First-principles data

- CuGaSnS4 [Imma]: r2SCAN+rVV10 theoretical band gap 0.9 eV
- pseudowollastonite-type strontium metasilicate: hybrid DFT (HSE06) theoretical band gap 6.4 eV
- Y2SnSe [Cmcm]: DFT (r2SCAN) theoretical band gap 0.0 eV
- Zn3Ta2O8 [C2/c]: hybrid DFT (HSE06) theoretical band gap 5.5 eV; vs measured: band gap 4.5 eV (powder, UV-Vis diffuse reflectance)
- potassium oxalate (K2C2O4) [Pbam]: DD-r2SCANH theoretical band gap 7.0 eV
- Cu2CoO4 [C2/m]: r2SCAN+U theoretical band gap 0.4 eV
- SrCuAs [P63/mmc]: hybrid DFT (HSE06) theoretical band gap 0.7 eV
- ZnBeTe2 [I-42d]: G0W0 with spin-orbit coupling theoretical band gap 2.9 eV
- Li3CaGa2 [Cmcm]: DFT (r2SCAN) theoretical band gap 0.0 eV
- CsCu5Se3 [Pmma]: hybrid DFT (HSE06) theoretical band gap 0.9 eV; vs measured: band gap 1.4 eV (optical absorption)
- Pd2Bi [I4/mmm]: DFT (r2SCAN) theoretical band gap 0.0 eV; vs measured: Pd2Bi (phase not stated): band gap 0 eV (a metal, no gap)
- MgGa2SiN4 [Pmn21]: DFT (r2SCAN) theoretical band gap 3.6 eV
- SrGa4O7 [C2/c]: hybrid DFT (HSE06) theoretical band gap 4.4 eV
- LiYbPb [P-6m2]: DFT (r2SCAN) theoretical band gap 0.0 eV
- Ca2ZrTiGe2O10 [P-1]: DD-r2SCANH with spin-orbit coupling theoretical band gap 6.1 eV
- KCuS [Pnma]: DD-r2SCANH with spin-orbit coupling theoretical band gap 4.0 eV
- layered perovskite rubidium lanthanum tantalate: hybrid DFT (HSE06) theoretical band gap 3.9 eV; vs measured: band gap 3.88 eV (powder, diffuse reflectance)
- rock-salt magnesium selenide: hybrid DFT (HSE06) theoretical band gap 2.7 eV; vs measured: MgSe (zincblende, F-43m): band gap 4.0 eV
- Ag2HgGeSeS3 [Cm]: evGW0 theoretical band gap 1.2 eV
- Sr3Ir(CN)3 [P63/m]: DFT (r2SCAN) theoretical band gap 1.1 eV
- GeSb12O20 [I23]: hybrid DFT (HSE06) theoretical band gap 3.3 eV
- TlNbO4 [P2/c]: hybrid DFT (HSE06) theoretical band gap 3.6 eV
- strontium peroxide (SrO2) [I4/mmm]: hybrid DFT (HSE06) theoretical band gap 4.7 eV
- orthorhombic holmium orthoferrite: r2SCAN+U (remark: 4f levels left out) theoretical band gap 2.7 eV; vs measured: optical gap 2.07 eV (taking the gap as direct, at room temperature, from a Tauc plot of absorbance, on a polycrystal)
- Ga4TeSe3 [P63mc]: DD-r2SCANH with spin-orbit coupling theoretical band gap 1.5 eV
- monoclinic aluminum niobate, start: r²SCAN: GW (G0W0 from r2SCAN) theoretical band gap 6.0 eV
- YIr2O6 [P-31m]: hybrid DFT (HSE06) theoretical band gap 0.8 eV
- CaAl2Ge2O8 [P-1]: hybrid DFT (HSE06) theoretical band gap 5.8 eV
- Mg2SeS [Pna21]: hybrid DFT (HSE06) theoretical band gap 4.0 eV
- calcium orthostannate (Ca2SnO4) [Pbam]: r2SCANh theoretical band gap 4.4 eV; vs measured: band gap 5.05 eV
- RbPt2S3 [R-3m]: hybrid DFT (HSE06) theoretical band gap 2.2 eV
- Ag3FeV2O8 [C2/c]: r2SCAN+U theoretical band gap 1.8 eV